DFT results

[MACE-MPA-0 (machine-learned potential)] Pb₄Sn₃Te₇ (C2/m), +3% uniaxial strain parallel to [100]: E_strained − E_unstrained = 6.426 meV per atom, uniaxial stress (tension positive) = 1.958 GPa
[WC] Fe₃GeMn₆Si₂ (P3̄m1), biaxially strained by -2.25% in the (0001) plane, cell otherwise fixed: density of states N(E) averaged over approximately E_F ± 0.4 eV = 0.883 states/eV per atom, electron spin polarization in an energy window around E_F = 14.38 %, highest spin magnetic moment among all atomic sites = 1.991 μ_B
[DFT-LDA] MoSe₈Sn₂V (P2/m): atomic volume = 22.3 Å3/atom
[rev-vdW-DF2] CoBr2 (P-3m1): atomic volume = 23.7 Å3/atom
[r²SCAN+rVV10] MoReS₈W₂ (Pmm2), lattice parameters set to W₂MoReSe₈ values: density of states N(E) averaged over approximately E_F ± 0.4 eV = 0.229 states/eV per atom
[PET-MAD-S 1.6 (machine-learned potential)] Co₃IrRu₂Ta₂ (C2/m), +1.5% (001) biaxial strain: E_strained − E_unstrained = 9.926 meV per atom, mean biaxial stress (tension positive) = 7.647 GPa
[PET-OMAD-S (machine-learned potential)] CGe₃Ti₄ (Pm): atomic volume = 16.5 Å3/atom
[r²SCAN] rutile O₂Ti (P4₂/mnm) (remark: without LO-TO splitting): highest-frequency Γ mode without LO–TO splitting = 812 cm-1 [lab value: highest zone-centre phonon 826 cm⁻¹ (rutile, B2g, highest Raman-active mode)]
[r²SCAN] C₃Ta₂Zr (P3̄m1), +2.4% uniaxial strain parallel to [0001] (remark: without LO-TO splitting): highest-frequency Γ mode without LO–TO splitting = 644 cm-1
[BLYP] Ruddlesden-Popper Ba₂O₄Sn (I4/mmm), -3% (110) biaxial strain: E_strained − E_unstrained = 20.77 meV per atom, mean biaxial stress (tension positive) = -6.555 GPa
[GGA-PBEsol] Hg₂Ir₂O₇ (Fd3̄m) (remark: doubtful: it includes the strain energy of another functional's geometry): formation energy = -0.68 eV atom⁻¹
[DFT-LDA] Cd₆S₃SeTe₂ (P3m1), +1% (112̄0) biaxial strain: unit cell dimension a = 4.277 Å, c-axis lattice parameter = 21.15 Å, density = 5.535 g/cc, mean NN distance = 2.569 Å, min. Se–1NN distance = 2.600 Å, longest Se–neighbour distance in the first coordination sphere = 2.615 Å
[GGA-PBEsol] TiMoTe4, sheet, +2% uniaxial strain along a shortest lattice vector, other dimensions held (remark: doubtful): work function Φ = 5.02 eV
[r²SCAN+D3(BJ)-ATM] Al₂As₃Ga₂P (P4̄m2), +0.5% (001) biaxial strain (remark: doubtful): m_e* = 0.21 mₑ
[MACE-MPA-0 (machine-learned potential)] Ba₃P (P6₃/mcm): lowest optical phonon frequency at Γ (imaginary shown as negative) = 32.66 cm-1
[rigid-ion Morse (force field)] BaO₆SnSrZr (F4̄3m), -0.8% (001) biaxial strain: E_strained − E_unstrained = 2.093 meV per atom, mean biaxial stress (tension positive) = -3.007 GPa
[GGA-PBE] AlB₄N₅ (R3m): theoretical energy band gap = 2.74 eV
[GGA-PBEsol] L12 FePd₃, biaxially strained by +2.4% in the (110) plane, cell otherwise fixed: density of states N(E) averaged over approximately E_F ± 0.2 eV = 0.943 states/eV per atom, Fermi-surface average of v_F = 2.875 10⁵ m/s, electron spin polarization in an energy window around E_F = -48.15 %, highest spin magnetic moment among all atomic sites = 3.292 μ_B, E_strained − E_unstrained = 21.22 meV per atom, mean biaxial stress (tension positive) = 9.631 GPa [lab value: unstrained FePd3 (Pm-3m): ordered moment 3 μB (for Fe, neutron diffraction)]
[GGA-PBEsol] BiKO₆Ti₂ (Amm2), lattice parameters set to KBiHf₂O₆ values: mean NN distance = 2.004 Å, mean bond length between the Ti site and its 6 nearest neighbours = 2.085 Å
[r²SCAN] HfS₈Sn₂Zr (C2/m), +1% uniaxial strain parallel to [010]: E_strained − E_unstrained = 0.495 meV per atom, uniaxial stress (tension positive) = 0.720 GPa
[CHGNet 0.3.0 (machine-learned potential)] CNb (P6₃/mmc): atomic volume = 11.5 Å3/atom [lab value: CNb (Fm-3m): volume 11.16 Å³/atom (diffraction)]
[GGA-PBE] Ge₁₃Pb₃ (P3m1): unit cell dimension a = 4.228 Å, c-axis lattice parameter = 28.19 Å, density = 5.958 g/cc, mean NN distance = 2.551 Å, min. Ge–1NN distance = 2.475 Å, longest Ge–neighbour distance in the first coordination sphere = 2.807 Å
[GGA-PBEsol] NbRuCoAl (P4mm), -2.4% biaxial strain in the (001) plane: density of states N(E) averaged over approximately E_F ± 0.2 eV = 0.879 states/eV per atom, Fermi-surface average of v_F = 2.648 10⁵ m/s, mean biaxial stress (tension positive) = -5.825 GPa
[GGA-PBE] BaF₂I₂Mg (Cm): atomic volume = 28.7 Å3/atom
[GGA-PBEsol] O₄SiTi (Cmmm), -0.75% (001) biaxial strain: atomic volume = 9.0 Å3/atom
[HSE06@PBE] ordered In₀.₅Ga₀.₅N (P4̄m2): theoretical energy band gap = 1.34 eV [lab value: In0.5Ga0.5N (alloy, wurtzite, P63mc): band gap 1.75 eV (film, 295 K, optical absorption)]
[GGA-PBE] VNbO4 (Cmmm), -0.5% biaxial strain in the (001) plane: theoretical energy band gap = 0.00 eV
[GGA-PBE] C54 Ge₂Ti (Fddd): density = 6.618 g/cc, mean NN distance = 2.641 Å, unit cell dimension a = 5.070 Å, unit cell dimension b = 8.661 Å, c-axis lattice parameter = 8.829 Å, minimum Ti–neighbor distance d_min = 2.641 Å [lab value: density 6.69 g/cm³ (TiSi2 type, X-ray), a = 8.611, b = 5.031, c = 8.789 Å (powder XRD, on the paper's own axes)]
[GGA-PBEsol] BiNaNbO₆Sn (F4̄3m): formation energy = -1.62 eV atom⁻¹
[GGA-PBE] ScGaO3 (R32), at 8 GPa: unit cell dimension a = 5.151 Å, c-axis lattice parameter = 13.87 Å, density = 5.086 g/cc, mean NN distance = 1.989 Å, min. O–1NN distance = 1.960 Å, longest O–neighbour distance in the first coordination sphere = 2.196 Å
[GGA-PBE] trigonal Se: elastic modulus C33 = 72.72 GPa, elastic modulus C44 = 13.84 GPa, ν_VRH = 0.224 [lab value: C33 76.1 GPa (trigonal, single crystal, 298 K), C44 14.9 GPa (hexagonal, single crystal, 300 K), Poisson's ratio 0.27 (trigonal, isotropic value calculated from elastic data)]
[GGA-PBE] Li2TaNbO6 (R3), +1.6% uniaxial strain along [0001] (remark: doubtful): m_e* = 1.43 mₑ